Computed values

DFT-LDA predicts that CdMgCaSb2 (space group Cm) has a volume of 26.6 Å³/atom.

DFT (r2SCAN) predicts that ordered HgS0.2Se0.2Te0.6 (space group R3m) (-1% [0001] uniaxial strain) has a volume of 32.2 Å³/atom.

hybrid DFT (HSE06) predicts that K2NiF4-type Ba2RuO4 (space group I4/mmm) has a volume of 14.9 Å³/atom.

PET-MAD-S 1.6 (machine-learned potential) gives Na4BaP2 (space group R-3m) a volume of 25.2 Å³/atom.

r2SCAN+D3(BJ)-ATM gives SrBaPBr (space group R3m) a volume of 34.1 Å³/atom.

DFT (PBEsol) predicts that SnSrP2O8 (space group C2/m) has a volume of 13.3 Å³/atom. In experiments on SnSrP2O8 (C2/c), the volume is 13.23 Å³/atom (293 K, diffraction).

AM05+SOC gives Al2PtMo (space group P4/mmm) a volume of 14.4 Å³/atom.

DFT (r2SCAN) gives strontium dicarbide-II (space group C2/c) a volume of 19.3 Å³/atom. Experiment gives SrC2 (C2/c) a volume of 19.25 Å³/atom (diffraction).

HISS gives ordered In0.25Ga0.25Al0.5Sb (space group I-4) a volume of 30.1 Å³/atom.

PET-OMat-S (machine-learned potential) gives Pt3NiCo2Fe2 (space group Fmmm) a volume of 13.1 Å³/atom.

DFT (PBEsol) predicts that Nb3KCs2O9 (space group P3m1) has a volume of 14.1 Å³/atom.

DFT (r2SCAN) predicts that InB3P2As2 (space group Cm) has a volume of 15.7 Å³/atom.

DFT (r2SCAN) gives InZrTi (space group I4mm) a volume of 20.7 Å³/atom.

HISS gives MoV5 (space group P-3m1) (-1.2% isotropic strain within the (0001) plane) (remark: doubtful: it relaxed to a cell whose proportions differ from the given one's by over 8%) a volume of 13.2 Å³/atom.

PET-OMat-S (machine-learned potential) gives CdInAsTe (space group R3m) a volume of 32.9 Å³/atom.

DFT (r2SCAN) predicts that SnRhCa (space group P4/nmm) has a volume of 23.2 Å³/atom.

hybrid DFT (HSE06) predicts that Ga2Ag2LaSr (space group P-3m1) (remark: doubtful: it relaxed to a cell whose proportions differ from the given one's by over 8%) has a volume of 25.4 Å³/atom.

DFT (r2SCAN) predicts that KRb2BiF6 (space group R3) has a volume of 21.6 Å³/atom. Experimentally, KRb2BiF6 (Fm-3m) has a volume of 20.56 Å³/atom (diffraction).

DFT (PBEsol) gives ZnMg2SSe2 (space group P3m1) a volume of 23.7 Å³/atom.

rVV10 predicts that Pt3TeS3Se2 (space group Cm) has a volume of 21.0 Å³/atom.

SCAN+rVV10 gives Zn3Pt (space group P4/mmm) a volume of 13.9 Å³/atom.

r2SCAN+rVV10 predicts that Cu5Mg (space group P6/mmm) has a volume of 13.5 Å³/atom.

PET-OMAD-S (machine-learned potential) predicts that SbInSe2 (space group R-3m) has a volume of 26.2 Å³/atom.

DFT (r2SCAN) gives Ga2Mg2O5 (space group R3m) a volume of 10.9 Å³/atom.

rVV10 predicts that CuCl3 (space group C2/m) (-1.2% [001] uniaxial strain) has a volume of 21.7 Å³/atom.

HISS predicts that Zn3SeC3 (space group P-6m2) has a volume of 13.1 Å³/atom.

vdW-DF-cx gives BTe (space group R3m) a volume of 20.8 Å³/atom.

DFT (PBEsol) gives Cs2AgTaSe4 (space group Fddd) a volume of 34.1 Å³/atom.

MACE-MPA-0 (machine-learned potential) gives PbHfSi2CGe3 (space group Cm) a volume of 20.6 Å³/atom.

DFT (PBEsol) predicts that stannite copper manganese tin sulfide (space group I-42m) (+1% isotropic strain within the (110) plane) has a volume of 19.8 Å³/atom.

DFT (r2SCAN) gives Al3MgCa2 (space group R-3m) a volume of 22.7 Å³/atom.

PET-OMAD-S (machine-learned potential) predicts that KScTe2 (space group P-421m) has a volume of 32.6 Å³/atom.